DFT results

1. Al5In3N6P2 (space group P3m1), germanium-for-aluminum substitution (Ge_Al) (site 2 of 5), 1 of 15 replaced: PBEsol average DOS within approximately ±0.4 eV of the Fermi level 0.100 states/eV per atom
2. Y2TeSe (space group P4mm), (110) surface, 8.7 Å film: PET-OMAD-S (machine-learned potential) (remark: doubtful) surface energy γ 0.37 J/m2
3. Mo10WTiTa4 (space group Cmmm): r2SCAN volumetric mass density 12.31 g cm⁻³, mean nearest-neighbour distance 2.743 Å, average distance from Ti to its 8 nearest neighbors 2.747 Å, average distance from W to its 8 nearest neighbors 2.733 Å
4. CuNiSr2 (space group R3m), (11-20) facet, 4.2 Å slab: r2SCAN+rVV10 vacuum work function 2.91 eV
5. Au2PtMg3 (space group P4/mmm), (110) facet, 6.7 Å slab: r2SCAN vacuum work function 4.11 eV
6. ordered As2S1.5Te1.5, two-dimensional crystal: PBEsol+D3(BJ) (remark: doubtful) CBM depth below vacuum 5.04 eV
7. Ni2B (space group I4/mcm): HSE06 cell volume per atom 8.5 Å3/atom; vs experiment: volume = 8.82 Å³/atom (diffraction)
8. BiCa2Sb (space group R3m), (11-20) facet, 9.8 Å slab: PBEsol surface energy γ 0.71 J/m2
9. InSc2Cu3O6 (space group C2/m): HSE06 isotropic shear modulus μ (Hill approximation) 45.02 GPa, E_Hill 122.2 GPa, mixing energy relative to CuInO2 and CuScO2 in the R-3m structure 18.07 meV atom⁻¹, VRH Poisson's ratio 0.357, polycrystalline longitudinal elastic wave velocity vl 6.255 km s⁻¹, polycrystalline shear wave velocity 2.948 km s⁻¹
10. CuNiSc (space group I4mm), palladium-for-copper substitution (Pd_Cu), 1 of 9 replaced: r2SCAN substitution energy E_sub -0.75 eV
11. Zn2CaTeO6 (space group R3), fluorine-for-oxygen substitution (F_O) (site 1 of 2), 1 of 24 replaced: HISS calculated gap between the highest occupied and lowest unoccupied levels 1.968 eV, net magnetic moment of the simulation cell (spin only) 1 μ_B, largest atomic spin magnetic moment 0.192 μ_B
12. BiSb3SeTe5 (space group Cm), sheet, 2 layers: r2SCAN+D3(BJ) mean nearest-neighbour distance 2.940 Å, out-of-plane distance between the outermost atoms 17.83 Å, average interlayer distance d 10.33 Å
13. Sr2PdCuAs4 (space group Amm2): PBEsol incompressibility 76 GPa
14. Al9Cu4Pt2 (space group R3): optB88-vdW average DOS within approximately ±0.4 eV of the Fermi level 0.232 states/eV per atom
15. Mg2ScSn3 (space group Cmmm): PBEsol formation energy per atom -0.36 eV atom⁻¹
16. VTaO4 (space group P21/c), (010) surface, 9.4 Å film: LDA surface energy γ 1.57 J/m2